First-principles data

trigonal Ag3RhCo6 (P3m1)
functional: HSE06
net spin moment: 1.3 μB/atom

orthorhombic C3H20N4S10 (Fmm2)
functional: PBE0
computed minimum direct band gap: 3.214 eV

CsAsCl6 (F-43m)
functional: SCAN
volume: 33 Å³/atom

monoclinic Ta8NbV5 (Pm), uniaxial strain ∥ [100]: -3%
functional: r²SCAN
average DOS within approximately ±0.4 eV of the Fermi level: 1.372 states/eV per atom
strain-induced change in total energy: 4.584 meV per atom
uniaxial normal stress (compression negative): -2.812 GPa

tetragonal Cs4TaNb3N8 (P-4)
functional: r²SCAN
conduction-band effective mass: 0.43 mₑ

orthorhombic GeSe2 (Pbcn)
functional: rSCAN
volume: 25 Å³/atom

Cd3Hg2SSe4 (R3m), -1% uniaxial strain along [0001]
functional: HSE06
computed minimum direct band gap: 0.604 eV

Sr2Au2InGa5 (C2)
functional: PET-OMat-S (machine-learned potential)
VRH shear modulus G: 21.41 GPa
E_Hill: 56.58 GPa
Hill-averaged Poisson ratio: 0.322
longitudinal sound velocity v_l (polycrystalline): 3.296 km/s
polycrystalline transverse sound velocity: 1.690 km/s
Debye temperature derived from elastic moduli: 198.5 K

TaIr8 (I4/mmm)
functional: SCAN
remark: doubtful: it includes the strain energy of another functional's geometry
formation enthalpy: -0.2 eV atom⁻¹

orthorhombic Ti6MoCu (Cmmm)
functional: LDA
remark: doubtful: it includes the strain energy of another functional's geometry
energy relative to the I4/mmm ordering: -1.304 meV per atom

TaMo2Ni (R-3m)
functional: r²SCAN
volume: 15 Å³/atom

tetragonal LiTiHf2O6 (I4/m)
functional: PBEsol
volume: 10 Å³/atom

tetragonal Ag2CdSiS4 (I-42m)
functional: PBEsol
lowest optical phonon frequency at Γ (imaginary shown as negative): 36.51 1/cm

MnV5B8 (C2), -1% biaxial strain in the (100) plane
functional: HSE06
remark: doubtful
net spin moment: 0.2 μB/atom

CeNi2Si2 (I4/mmm)
functional: SevenNet-0 (machine-learned potential)
volume: 15 Å³/atom
expt.: volume 15.49 Å³/atom (diffraction)

orthorhombic In3AlP2Sb2 (Amm2)
functional: PBEsol
Debye temperature derived from elastic moduli: 250.7 K